First-principles data

Compound	Symmetry	System	Functional	Remark	Result	experimental value
Cd$_{2}$InGa$_{3}$O$_{8}$	R-3m	-	DFT-PBEsol	-	lowest optical phonon at the zone centre (negative if imaginary) 107.3 cm⁻¹; mean electronic relative permittivity 4.787	-
CdZn3S3Se	Cm	-	DFT-PBE	without LO-TO splitting	top optical phonon 306 cm-1	-
SnGeO$_{4}$	Pmn2$_{1}$	uniaxial [100] strain of -2%	DFT-PBEsol	-	longest distance from Sn to its first shell of neighbours 2.089 Å; mean transverse strain 0.725 %	-
Al$_{3}$GaO$_{6}$	R3	-	DFT (LDA)	-	calculated band gap 4.68 eV	Al3GaO6 (alloy, R-3c): band gap = 7.88 eV (film, XPS energy-loss onset)
Mo$_{2}$Re$_{2}$ZnAl	Cm	-	PET-OMAD-S (machine-learned potential)	-	energy of formation -0.03 eV/atom	-
TaMo	Cmmm	+0.75% biaxial strain in the (100) plane	DFT-PBE	-	density of states within about 0.2 eV of the Fermi level 0.737 states/eV per atom; mean Fermi velocity 6.426 10⁵ m/s; energy relative to the unstrained cell 2.308 meV/atom; mean in-plane stress, positive in tension 2.820 GPa	-
PtSSe	-	freestanding sheet, -2% in-plane biaxial strain	GFN1-xTB (tight binding)	-	calculated smallest direct gap 1.357 eV	-
cobalt digermanide (CoGe$_{2}$)	Cmce	(001) plane strained biaxially by +1%	DFT-r2SCAN	-	volume 14.3 Å³/atom	-
NaLi5Sb2	P3m1	-	DFT-PBEsol	-	elastic constant C33 58.91 GPa; elastic constant C44 14.38 GPa; Poisson's ratio (Hill average) 0.199; longitudinal speed of sound in a polycrystal 4.317 km/s; transverse speed of sound in a polycrystal 2.646 km/s; elastic Debye temperature 315.3 K	-
GeSiO4	Cmmm	+2% uniaxial strain along [100], other dimensions held	DFT-PBE	without LO-TO splitting	top optical phonon 829 cm-1	-
antifluorite Li2Te	Fm-3m	-	PW91	-	hole mass (harmonic mean over directions) 0.471 m_e	-
lithium metaplumbate (Li$_{2}$PbO$_{3}$)	Cmc2$_{1}$	-	MACE-MPA-0 (machine-learned potential)	-	energy of formation -1.54 eV/atom	-
Zn$_{6}$S$_{5}$Se	P3m1	(0001) plane strained biaxially by -3%	DFT-PBE	-	hole mass (harmonic mean over directions) 0.406 m_e	-
Al$_{3}$PAs$_{2}$	Imm2	-	TPSS	-	energy of formation -0.54 eV/atom	-
GeSn$_{2}$Cu$_{3}$O$_{6}$	Pmm2	P = 6 GPa	DFT (LDA)	-	calculated band gap 0.00 eV	-
CuAu-type LiBi	-	-	MACE-MPA-0 (machine-learned potential)	-	volume 24.1 Å³/atom	-